First-principles data

According to MS2, orthorhombic CaMgAl [Imma] has a density of states within about 0.2 eV of the Fermi level of 0.555 states/eV per atom.
According to DFT-PBEsol, monoclinic BaSe2S [Cc] has a volume of 31 Å³ per atom.
Experimentally, unstrained CuAl0.5Ga0.5Se2 (alloy, I-42d) has an electronic permittivity of 5.44 (single crystal, along c, from reflectivity at 3000-4000 cm-1, infrared reflectivity). At the DFT-PBEsol level, tetragonal Cu2GaAlSe4 [I-4] (on the lattice of Cu2GaAlS4) shows a mean electronic relative permittivity of 8.940 and a long-wavelength refractive index (mean over directions) of 2.990.
When Cu2ZnSnS4 (I-4) is measured, the volume is 20.02 Å³/atom (293 K, diffraction). According to WC, Cu2ZnSnS4 [I-4] has a volume of 20 Å³ per atom.